Computed values

| crystal | space group | system | functional | remark | result | expt. |
|---|---|---|---|---|---|---|
| O1-NiO₂ | - | +1% biaxial strain in the (0001) plane | GW (G0W0 from PBE) | - | calculated bandgap 1.43 eV | - |
| TiO2 | Fd-3m | - | DFT-PBEsol | - | ΔE (vs. P6222 phase) -9.39 meV atom⁻¹ | - |
| VCo₄GeO₈ | P1, No. 1 | - | DFT-r2SCAN | - | largest single-site spin moment (m_max) 2.660 μ_B | - |
| TaBaO₃ | Pm3̄m, No. 221 | - | LAK | - | N(E) within ~0.2 eV of EF 0.255 states/eV per atom | - |
| rock-salt ZnTe | Fm3̄m, No. 225 | - | MS2 | - | cell volume per atom 22.3 Å³/atom | ZnTe (F-43m): volume = 28.22 Å³/atom (diffraction) |
| VNi3Te8 | - | sheet, +1.5% biaxial strain in its plane | DFT (LDA) | - | work function φ 4.69 eV | - |
| Mo₂SSe₃ | P3̄m1, No. 164 | - | DFT (LDA) | - | electron band mass 0.57 m0 | - |
| In₄SbP₃ | P4̄3m, No. 215 | +2.4% biaxial strain in the (001) plane | PET-OMat-S (machine-learned potential) | without LO-TO splitting | highest optical phonon frequency at Γ 275 cm^-1 | - |
| Bi₂SnSe₄ | Fmmm, No. 69 | - | DFT-PBEsol | - | cell volume per atom 28.3 Å³/atom | - |
| SnHf₂SiO₈ | I4̄m2, No. 119 | -3% biaxial strain in the (110) plane | DFT-PBEsol | - | cell volume per atom 11.5 Å³/atom | - |
| Ge₃As₄ | P4̄3m, No. 215 | - | DFT-PBE | - | calculated lowest direct band-gap energy E_dir 0.289 eV | - |
| Ge₂MoCrTe₆ | - | two-dimensional (2D) nanosheet | DFT-PBE | - | largest single-site spin moment (m_max) 2.922 μ_B | - |
| GaZnTi₄C₂ | P6̄m2, No. 187 | - | vdW-DF2 | - | cell volume per atom 14.7 Å³/atom | - |
| tetragonal TiCaO₃ | I4/mcm, No. 140 | +1.2% biaxial strain in the (001) plane | DFT-r2SCAN | - | strain-induced change in total energy 2.962 meV atom⁻¹; mean in-plane stress σ∥ (positive = tensile) 3.812 GPa | - |
| SnCdO₂ | P4mm, No. 99 | - | TASK | - | electron band mass 0.38 m0 | - |
| Sr2TiNbO6 | P4/mmm | -1% biaxial strain in the (001) plane | PET-OMat-S (machine-learned potential) | - | cell volume per atom 12.8 Å³/atom | - |
| TaFeLaNaO₆ | F4̄3m, No. 216 | - | PBEsol+U | - | magnetization M 0.50 Bohr magnetons per atom | - |
| Al₄InP₃As₂ | R3m, No. 160 | +2.4% biaxial strain in the (0001) plane | DFT-PBE | - | perpendicular strain ε⊥ along the (0001) normal -1.167 % | - |
| YRe2FeO8 | P2/c | - | PBE+U | - | E_form -2.31 eV atom⁻¹ | - |
| ZrHfSi₂O₈ | I4̄m2, No. 119 | +0.5% biaxial strain in the (110) plane | PET-OMat-S (machine-learned potential) | - | cell volume per atom 11.1 Å³/atom | - |
| ScKNa₂F₆ | Fm3̄m, No. 225 | - | PET-MAD-S 1.6 (machine-learned potential) | - | E_form -3.34 eV atom⁻¹ | - |
| ilmenite-type NiMnO₃ | - | - | DFT-PBE | not the ground state | unit-cell edge length a 4.959 angstrom; c-axis length 13.66 angstrom; density 5.533 g/cm^3; average nearest-neighbor distance 1.936 angstrom; shortest center-to-vertex distance in the Mn coordination polyhedron 1.918 angstrom; largest Mn–ligand distance in the first coordination shell 1.949 angstrom | a = 4.905 Å (ilmenite, 298 K) |
| WMoS4 | R3m | -2.4% biaxial strain in the (0001) plane | DFT (LDA) | - | electron band mass 0.50 m0 | - |
| zinc-blende BP | F4̄3m, No. 216 | -1.5% uniaxial strain along [111] | DFT-r2SCAN | - | lowest q = 0 optical phonon frequency ν_opt (minus sign if imaginary) 822.3 cm^-1 | - |